{"formula": "cubic beryllium cobalt nickel germanide BeCoNiGe(110)", "sg": "F4̄3m", "case": "3.9 Å slab", "xc": "DFT (PBE)", "computed band gap [eV]": 0.00}
{"formula": "wurtzite CdTe", "sg": "P63mc", "xc": "r2SCAN+rVV10", "computed band gap [eV]": 1.07, "expt.": "CdTe (P63mc): band gap 1.47 eV (film, UV-Vis absorption)"}
{"formula": "CsGaS₂-mC16(001)", "case": "11.0 Å slab", "xc": "HSE06@PBE", "computed band gap [eV]": 3.68}
{"formula": "ScGe2SbSe5", "sg": "P3m1", "xc": "HSEsol", "computed band gap [eV]": 0.94}
{"formula": "MgCdSSe", "sg": "Pmm2", "xc": "DFT (PBEsol)", "computed band gap [eV]": 1.58}
{"formula": "PtSeTe", "sg": "P3m1", "case": "(11-20) surface, 9.8 Å film", "xc": "PW91", "computed band gap [eV]": 0.00}
{"formula": "monoclinic ordered Sc₀.₅In₀.₅N", "sg": "Cm", "xc": "optB86b-vdW", "computed band gap [eV]": 1.44}
{"formula": "tetragonal titanium tantalum niobium carbide TiTaNbC₃(110)", "sg": "I4mm", "case": "6.6 Å slab", "xc": "DFT (PBEsol)", "computed band gap [eV]": 0.00}